Computed values

the molybdenum niobium selenide MoNbSe4 [P-6m2, No. 187] (at p = 8 GPa) was studied in PBE+D3(BJ), where its a-axis lattice constant equals 3.258 Å, its unit-cell parameter c equals 11.92 Å, its calculated density equals 7.651 g/cc, its average nearest-neighbour interatomic distance equals 2.525 Å, its shortest Se–neighbor distance in the first coordination shell equals 2.506 Å and its longest center-to-vertex distance in the Se coordination polyhedron equals 2.544 Å.
Within vdW-DF-C09, Ir4GeSi3 [R3] is found to have a theoretical energy band gap of 0.0 eV.
Within GGA-PBE, TiHfSi [P63/mmc] (remark: doubtful) is found to have an electronic density of states near the Fermi level (within about 0.2 eV) of 0.389 states/eV per atom.
the yttrium lutetium oxide YLuO3 [P3m1, No. 156] (-3% biaxial strain parallel to (0001)) was studied in r²SCAN, where its perpendicular strain ε_⊥ along the (0001) normal equals 3.379 %.
MgCaNH [C2, No. 5] was studied in LDA (remark: doubtful: it includes the strain energy of another functional's geometry), where its total energy with respect to the I-4m2-ordered phase equals -77.15 meV atom⁻¹.
Within MACE-MPA-0 (machine-learned potential), intermetallic ZrOs [Pm-3m, No. 221] is found to have a polycrystalline shear modulus in the Voigt-Reuss-Hill approximation of 102.8 GPa, a polycrystalline Young's modulus (Hill) of 269.1 GPa, an elastic tensor component C11 of 382.2 GPa, an elastic tensor component C12 of 162.1 GPa, an elastic tensor component C44 of 98.17 GPa and a VRH Poisson's ratio of 0.309.
Within PBE+D3(BJ), the vanadium molybdenum sulfide VMoS4 [P-6m2, No. 187] is found to have an atomic volume of 17 A^3/atom.
Within PET-OMAD-S (machine-learned potential), In5PAs4 [R3m, No. 160] is found to have a polycrystalline shear modulus in the Voigt-Reuss-Hill approximation of 25.90 GPa, a polycrystalline Young's modulus (Hill) of 67.20 GPa, an elastic tensor component C11 of 96.55 GPa, an elastic tensor component C12 of 38.41 GPa, an elastic tensor component C13 of 31.31 GPa and an elastic tensor component C33 of 102.2 GPa.
SnHfSi2O8 [I-4m2, No. 119] was studied in GGA-PBE (remark: without LO-TO splitting), where its highest phonon wavenumber at q = 0 (without LO–TO splitting) equals 969 cm⁻¹.
A nanosheet of TiSSe was studied in GGA-PBEsol (remark: doubtful), where its EA equals 5.7 eV.
the potassium copper chromium sulfide K4CuCrS4 [I222, No. 23] (-1% biaxial strain parallel to (001)) was studied in LDA, where its electronic density of states near the Fermi level (within about 0.2 eV) equals 0.446 states/eV per atom, its spin polarization around the Fermi energy equals 100 %, its highest spin magnetic moment among all atomic sites equals 2.936 μB, its energy difference ΔE with respect to the unstrained lattice equals 0.699 meV atom⁻¹ and its average in-plane stress (σ_xx + σ_yy)/2 (tensile > 0) equals -0.580 GPa.
orthorhombic In2Ba2O5 (-2% [100] uniaxial strain) was studied in HSE06@PBE, where its theoretical E_g (direct) equals 2.369 eV. When In2Ba2O5 (Ima2) is measured, the optical gap is 2.94 eV (at an unstated temperature, by diffuse reflectance spectroscopy, on a polycrystal).